First-principles data

## WPt2 (Cmcm)
DFT (LDA) results
volume per atom: 14.8 Å3/atom

## ZrVI6 (P-31m), at 8 GPa
HSE06+D3(BJ) results
remark: not the ground state
volume per atom: 27.8 Å3/atom

## MgSiAs2 (Pna21)
DFT-HSE06 results
volume per atom: 23.5 Å3/atom

## Te2AsPI2 (Pm)
r2SCAN+D3(BJ) results
volume per atom: 30.9 Å3/atom

## GeAlSbSe (P3m1)
rVV10 results
volume per atom: 28.4 Å3/atom

## AgCu (P4/mmm)
N12 results
volume per atom: 14.5 Å3/atom

## ordered Sc0.5In0.5N (C2/m), +2.4% uniaxial strain parallel to [001]
DFT-PBEsol results
volume per atom: 12.0 Å3/atom

## cubic perovskite SrFeO3 (Pm-3m), under biaxial strain of -3% in the (110) plane
DFT-HSE06 results
volume per atom: 10.8 Å3/atom

## MgPb2I6 (C2/m)
DFT (LDA) results
volume per atom: 37.6 Å3/atom

## WPt3 (Pmmm)
SG4 results
volume per atom: 15.0 Å3/atom

## MoPt2Au2 (P-3m1)
rev-vdW-DF2 results
volume per atom: 16.3 Å3/atom

## CrGeN2 (P63/mmc)
PET-OMat-S (machine-learned potential) results
volume per atom: 10.3 Å3/atom

## CaYSe2 (P4/mmm)
SCAN+rVV10 results
volume per atom: 24.5 Å3/atom

## In2HfCl2Br4 (C2/m)
PET-OMAD-S (machine-learned potential) results
volume per atom: 29.6 Å3/atom

## Hf2RuCu (Fm-3m), -0.8% uniaxial strain parallel to [110]
DFT-HSE06 results
volume per atom: 17.0 Å3/atom

## AlPO4 (I-4)
DFT-r2SCAN results
volume per atom: 15.4 Å3/atom
lab value: volume = 12.94 Å³/atom (diffraction)